Task: estimate the PET-OMat-S (machine-learned potential) result for TiSi (Fm$\bar{3}$m).
Answer: cell volume per atom 16.5 A^3/atom

Q: What does PBE give for Ni$_{2}$AlAs (Pmc2$_{1}$) (-1% (010) biaxial strain)?
A: The cell volume per atom is 13.5 A^3/atom.

Q: What does MACE-MPA-0 (machine-learned potential) give for BaSrTi$_{2}$O$_{6}$ (R3m) (-2.4% (0001) biaxial strain)?
A: The cell volume per atom is 12.4 A^3/atom.

Q: What does PBEsol give for Hf2ZrNbO8 (P-4m2)?
A: The cell volume per atom is 10.7 A^3/atom.

Task: estimate the PET-MAD-S 1.6 (machine-learned potential) result for LaAlRu (Imma) (+1.5% biaxial strain in the (001) plane).
Answer: cell volume per atom 20.6 A^3/atom

Q: What does PBE give for ZrTiN$_{2}$ (P4/mmm) (-1.5% uniaxial strain parallel to [001])?
A: The cell volume per atom is 10.9 A^3/atom.

Q: What does Vashishta (force field) give for zinc-blende InP (F$\bar{4}$3m) (-2% (001) biaxial strain)?
A: The cell volume per atom is 24.8 A^3/atom.
Experiment gives unstrained InP (F-43m) a volume of 25.41 Å³/atom (diffraction).

Q: What does LDA give for RuAg (P6$_{3}$/mmc)?
A: The cell volume per atom is 14.5 A^3/atom.

Q: What does r2SCAN+rVV10 give for VO (Pm$\bar{3}$m)?
A: The cell volume per atom is 9.8 A^3/atom.
When VO (Fm-3m) is measured, the volume is 8.57 Å³/atom (diffraction).

Q: What does rVV10 give for W (Im$\bar{3}$m) (-3% (001) biaxial strain)?
A: The cell volume per atom is 15.8 A^3/atom.
Experiment gives unstrained W (Im-3m) a volume of 15.85 Å³/atom (298 K, diffraction).

Q: What does PET-MAD-S 1.6 (machine-learned potential) give for OsRuAs$_{4}$ (P2/m) (+1.5% uniaxial strain parallel to [001])?
A: The cell volume per atom is 17.3 A^3/atom.

Q: What does r2SCAN+D3(BJ) give for MoReS4 (C2/m) (-1% uniaxial strain along [001])?
A: The cell volume per atom is 17.6 A^3/atom.

Task: estimate the SevenNet-0 (machine-learned potential) result for Fe$_{2}$MnNi$_{3}$B$_{6}$ (Amm2).
Answer: cell volume per atom 8.1 A^3/atom

Task: estimate the PBEsol result for HfTa$_{2}$NbO$_{8}$ (Imm2) (-3% uniaxial strain parallel to [010]).
Answer: cell volume per atom 11.7 A^3/atom

Task: estimate the PET-MAD-S 1.6 (machine-learned potential) result for Pt$_{8}$Ge$_{3}$Si$_{5}$ (Pm) (+1% (001) biaxial strain).
Answer: cell volume per atom 15.8 A^3/atom

Q: What does PET-MAD-S 1.6 (machine-learned potential) give for Ta2O5 (Cmmm) (at 5 GPa)?
A: The cell volume per atom is 13.5 A^3/atom.
Experiment gives Ta2O5 (Pmmm) at ambient pressure a volume of 12.73 Å³/atom (diffraction).

Q: What does r2SCAN give for YAlGa$_{2}$N$_{4}$ (I$\bar{4}$) (+0.8% uniaxial strain parallel to [001])?
A: The cell volume per atom is 12.6 A^3/atom.

Q: What does PBE give for Hf$_{2}$MoNb$_{2}$N$_{5}$ (I4mm)?
A: The cell volume per atom is 11.1 A^3/atom.

Task: estimate the PBE result for SiSn (Pmma) (-2% uniaxial strain along [010]).
Answer: cell volume per atom 27.3 A^3/atom

Task: estimate the Stillinger-Weber (force field) result for HgZnTe$_{2}$ (P$\bar{4}$m2) (-0.75% uniaxial strain parallel to [110]).
Answer: cell volume per atom 30.9 A^3/atom

Task: estimate the EAM (force field) result for CoNi2Cu2 (R3m).
Answer: cell volume per atom 11.3 A^3/atom

Q: What does rev-vdW-DF2 give for GeBiSb$_{3}$Te$_{7}$ (P3m1) (-3% (11$\bar{2}$0) biaxial strain)?
A: The cell volume per atom is 30.7 A^3/atom.

Q: What does PBEsol give for ZnCdSn$_{2}$O$_{6}$ (R3)?
A: The cell volume per atom is 12.2 A^3/atom.

Task: estimate the CHGNet 0.3.0 (machine-learned potential) result for Ga$_{2}$BAs$_{3}$ (P3m1).
Answer: cell volume per atom 19.9 A^3/atom